At the DFT-PBE level, TlCsClI in P4mm, #99 shows a lattice constant a of 4.975 Å, a lattice constant c of 7.806 Å, a density of 4.295 g/cm³, a mean distance to the nearest neighbour of 3.269 Å and a shortest distance between two atoms of 2.992 Å.
At the DFT-PBEsol level, Al3PAs2 in P3m1, #156 (under +1.2% of biaxial strain in the (0001) plane ({111} on the underlying cubic axes)) shows a lattice constant a of 4.015 Å and a lattice constant c of 9.652 Å.
At the DFT-PBEsol level, ordered Al0.5In0.5N in Cm, #8 shows a lattice constant a of 5.756 Å, a lattice constant b of 9.932 Å, a lattice constant c of 5.340 Å, a density of 5.543 g/cm³, a mean distance to the nearest neighbour of 1.955 Å and a β of the conventional cell of 90.00 °.
At the DFT-PBEsol level, Ga3PAs2 in Imm2, #44 shows a lattice constant a of 3.952 Å, a lattice constant b of 11.85 Å, a lattice constant c of 5.579 Å, a density of 4.959 g/cm³, a mean distance to the nearest neighbour of 2.388 Å and a shortest distance between two atoms of 2.356 Å.
At the DFT-PBE level, a H substitutional on O (next to 2 Ca and 4 Cd) in Cd5CaO6 in C2/m, #12 (1 in 12) shows a lattice constant a of 17.66 Å, a lattice constant b of 3.425 Å, a lattice constant c of 5.864 Å, a mean distance from the doped site to its 6 nearest neighbours of 2.471 Å and a change in volume per atom of 1.350 %.
According to rev-vdW-DF2, Sb substituting for Se in Fe2SSe in P4/nmm (under +1.5% of biaxial strain in the (001) plane, 12.5% Sb) (remark: doubtful) has a lattice constant a of 3.654 Å, a lattice constant c of 10.44 Å, a mean distance from the doped site to its 4 nearest neighbours of 2.513 Å and a change in volume per atom of 1.371 %.
In the lab, DyCoSi (Pnma) shows a = 6.866, b = 4.158, c = 7.086 Å (diffraction, on the paper's own axes). At the DFT-PBE level, DyCoSi in Pnma shows a lattice constant a of 6.944 Å, a lattice constant b of 4.209 Å, a lattice constant c of 6.739 Å, a density of 8.414 g/cm³, a mean distance to the nearest neighbour of 2.509 Å and a shortest distance between two atoms of 2.348 Å.
According to DFT-PBE, Be3MgO4 in Cm, #8 has a lattice constant a of 10.43 Å, a lattice constant b of 2.855 Å and a lattice constant c of 5.007 Å.